Simulation summary

With rev-vdW-DF2, we obtain for tetragonal ordered PbS0.2Se0.4Te0.4 in I4mm, tetragonal a cell volume per atom of 31.0 Å^3/atom. Calculations on tetragonal magnesium boron nitride in P4/mmm, tetragonal (at 16 GPa) with DFT-r2SCAN (remark: without LO-TO splitting) yield a highest optical phonon frequency at Γ of 1860 cm⁻¹. Calculations on rhombohedral La2Pd3Ge in R-3m, rhombohedral with DFT-PBEsol yield an incompressibility of 116 GPa. With DFT-HSE06, we obtain for monoclinic K2GaBC2 in C2/m, monoclinic an enthalpy of formation of 0.47 eV per atom. In the lab, unstrained Sn (beta-Sn, body-centred tetragonal, I41/amd) shows a highest zone-centre phonon of 125.1 cm⁻¹ (300 K, Raman scattering). Calculations on β-tin in I4_1/amd, tetragonal ((100) plane strained biaxially by +0.8%) with MACE-MPA-0 (machine-learned potential) (remark: without LO-TO splitting) yield a highest optical phonon frequency at Γ of 109 cm⁻¹. Calculations on L12 NbIr3 ((001) plane strained biaxially by +2.25%) with DFT-r2SCAN yield a minimum optical phonon frequency ω_min at the Γ point (imaginary modes negative) of 115.7 cm⁻¹. Calculations on hexagonal LaPdSn in P-62m, hexagonal (+4.5% strain applied along the [11-20] axis) with WC yield an electronic DOS in a window of about ±0.2 eV centered on the Fermi energy of 0.301 states/eV per atom. With DFT-PBEsol, we obtain for tetragonal Zr4TiGa in P4/mmm, tetragonal an in-plane ρλ product of 7.992 10⁻¹⁶ Ω m², a ρ0λ along c of 23.46 10⁻¹⁶ Ω m², a ν (Hill average) of 0.354, a longitudinal sound velocity vl (polycrystalline) of 4.768 km/s, a polycrystalline shear wave velocity of 2.264 km/s and a Debye temperature derived from elastic moduli of 279.1 K.